Calculated properties

AgSbSiO5 (space group Pnna) was studied in r2SCAN0, where its ε$_{inf}$ equals 2.98, its lowest optical phonon frequency at Γ equals 24 cm^-1 and its highest zone-centre vibrational frequency including the LO shift equals 1099 cm^-1. Within r2SCAN+U, ZnV$_2$O$_6$ (space group Pbcn) is found to have an ε$_{inf}$ of 6.54, a minimum optical vibrational frequency of 68 cm^-1, a highest zone-centre vibrational frequency including the LO shift of 931 cm^-1, a largest principal refractive index of 2.67 and a maximum principal-axis Born charge Z* for V of 6.81 e. Within HSE06, on the structure from r2SCAN+U+rVV10, LuWO$_4$ (space group P2/c) is found to have an ε$_{inf}$ of 4.62. Within r²SCAN, KVTeO$_6$ (space group P$\bar{3}$1c) is found to have an ε$_{inf}$ of 3.95, a minimum optical vibrational frequency of -73 cm^-1 and a highest zone-centre vibrational frequency including the LO shift of 732 cm^-1. Within HSE, BaBe3O4 (space group P-62c) is found to have an ε$_{inf}$ of 3.09, a lowest optical phonon frequency at Γ of 90 cm^-1 and a highest zone-centre vibrational frequency including the LO shift of 1068 cm^-1. Within HSEsol, ordered Mg$_{0.25}$Zn$_{0.75}$Te (space group I$\bar{4}$2m) is found to have an ε$_{inf}$ of 6.76, a lowest optical phonon frequency at Γ of 56 cm^-1 and a highest zone-centre vibrational frequency including the LO shift of 277 cm^-1. Within r²SCAN, Sn3WO6 (space group C2/c) is found to have an ε$_{inf}$ of 5.32, a lowest optical phonon frequency at Γ of 21 cm^-1, a highest zone-centre vibrational frequency including the LO shift of 914 cm^-1 and a mean wavenumber of the polar vibrational modes of 56 cm^-1. Within r²SCAN, Ruddlesden–Popper Ba$_3$Zr$_2$O$_7$ is found to have an ε$_{inf}$ of 4.27, a minimum optical vibrational frequency of 67 cm^-1 and a highest zone-centre vibrational frequency including the LO shift of 678 cm^-1. Within r²SCAN, Ga$_3$SiCN$_3$ (space group Pmn2$_1$) is found to have an ε$_{inf}$ of 5.64, a lowest optical phonon frequency at Γ of 113 cm^-1, a highest zone-centre vibrational frequency including the LO shift of 880 cm^-1 and a mean wavenumber of the polar vibrational modes of 571 cm^-1. Mg2TeSe (space group R3m) was studied in r²SCAN, where its ε$_{inf}$ equals 4.67. 2H delafossite AgAlO$_2$ was studied in HSE, where its ε$_{inf}$ equals 4.86, its lowest optical phonon frequency at Γ equals 48 cm^-1 and its highest zone-centre vibrational frequency including the LO shift equals 831 cm^-1. Ga$_2$SiTe (space group I$\bar{4}$2d) was studied in r2SCANh, where its ε$_{inf}$ equals 11.42, its lowest optical phonon frequency at Γ equals 66 cm^-1 and its highest zone-centre vibrational frequency including the LO shift equals 418 cm^-1. Within PBE0, Dy2MgTiO6 (space group P21/c) is found to have an ε$_{inf}$ of 4.19, a lowest optical phonon frequency at Γ of 82 cm^-1 and a highest zone-centre vibrational frequency including the LO shift of 721 cm^-1. Mg$_3$MoO$_6$ (space group R3) was studied in r²SCAN, where its ε$_{inf}$ equals 4.25, its lowest optical phonon frequency at Γ equals 203 cm^-1 and its highest zone-centre vibrational frequency including the LO shift equals 811 cm^-1. Within r2SCANh, rhombohedral PbNb$_2$O$_6$ (space group R3m) is found to have an ε$_{inf}$ of 5.19, a lowest optical phonon frequency at Γ of -20 cm^-1 and a highest zone-centre vibrational frequency including the LO shift of 937 cm^-1. Rb$_2$S$_3$ (space group Cmc2$_1$) was studied in r²SCAN, where its ε$_{inf}$ equals 3.66. Sr$_6$ScGa(BO$_3$)$_6$ (space group R$\bar{3}$) was studied in r2SCANh, where its ε$_{inf}$ equals 3.03, its lowest optical phonon frequency at Γ equals 104 cm^-1 and its highest zone-centre vibrational frequency including the LO shift equals 1367 cm^-1. Ba4Hf3TiO12 (space group P4/mmm) was studied in HSE, where its ε$_{inf}$ equals 4.39, its lowest optical phonon frequency at Γ equals -329 cm^-1 and its highest zone-centre vibrational frequency including the LO shift equals 744 cm^-1. Within PBEsol+U, on the structure from r2SCAN, FeAs$_2$S$_4$ (space group Pnma) is found to have an ε$_{inf}$ of 11.15. Within r2SCAN0, rhombohedral perovskite LaAlO$_3$ is found to have an ε$_{inf}$ of 3.99, a lowest optical phonon frequency at Γ of 34 cm^-1 and a highest zone-centre vibrational frequency including the LO shift of 795 cm^-1. In experiments on it, the electronic permittivity is 4.51 (perovskite, single crystal, FTIR reflectivity with factorized TO-LO fit). Within r2SCAN0, rock salt RbF is found to have an ε$_{inf}$ of 1.97, a lowest optical phonon frequency at Γ of 160 cm^-1 and a highest zone-centre vibrational frequency including the LO shift of 278 cm^-1. Measurements on it find an electronic permittivity of 1.93 (NaCl structure, 290 K). Within r²SCAN, Y$_2$Zr$_2$O$_7$ (space group Fd$\bar{3}$m) is found to have an ε$_{inf}$ of 4.37, a minimum optical vibrational frequency of 52 cm^-1 and a highest zone-centre vibrational frequency including the LO shift of 778 cm^-1. Ga$_2$GeTe (space group I$\bar{4}$2d) was studied in r²SCAN, where its ε$_{inf}$ equals 13.82, its lowest optical phonon frequency at Γ equals 61 cm^-1, its highest zone-centre vibrational frequency including the LO shift equals 295 cm^-1 and its mean wavenumber of the polar vibrational modes equals 163 cm^-1. Within r2SCANh, Li$_3$SbO$_4$ (space group P2/c) is found to have an ε$_{inf}$ of 3.17, a lowest optical phonon frequency at Γ of 137 cm^-1 and a highest zone-centre vibrational frequency including the LO shift of 780 cm^-1. Cu2CoSiO5 (space group C2/m) was studied in HSE06, on the structure from r2SCAN+U, where its ε$_{inf}$ equals 3.59. Within r²SCAN, LaBiO$_2$I$_2$ (space group P4mm) is found to have an ε$_{inf}$ of 5.50, a lowest optical phonon frequency at Γ of -20 cm^-1 and a highest zone-centre vibrational frequency including the LO shift of 502 cm^-1. ZnInGaO$_4$ (space group R3m) was studied in r²SCAN, where its ε$_{inf}$ equals 4.09, its lowest optical phonon frequency at Γ equals 90 cm^-1, its highest zone-centre vibrational frequency including the LO shift equals 660 cm^-1 and its mean wavenumber of the polar vibrational modes equals 309 cm^-1. When ZnInGaO4 (phase not stated) is measured, the electronic permittivity is 3.6. Th$_3$AsN$_3$ (space group R$\bar{3}$) was studied in r²SCAN, where its ε$_{inf}$ equals 8.91, its lowest optical phonon frequency at Γ equals 94 cm^-1, its highest zone-centre vibrational frequency including the LO shift equals 583 cm^-1, its lowest polar phonon frequency equals 99 cm^-1 and its birefringence Δn at zero frequency equals 0.0614. Ca$_2$SnO$_4$ (space group Pbam) was studied in r²SCAN, where its ε$_{inf}$ equals 3.66, its lowest optical phonon frequency at Γ equals 107 cm^-1 and its highest zone-centre vibrational frequency including the LO shift equals 653 cm^-1. Gd2MoO6 (space group C2/c) was studied in HSE06, on the structure from r2SCAN, where its ε$_{inf}$ equals 4.21. Ga2AlN3 (space group Cmc21) was studied in r2SCANh, where its ε$_{inf}$ equals 4.76, its lowest optical phonon frequency at Γ equals 162 cm^-1 and its highest zone-centre vibrational frequency including the LO shift equals 835 cm^-1. Cu2MoO5 (space group C2/m) was studied in HSE06, on the structure from r2SCAN, where its ε$_{inf}$ equals 4.05.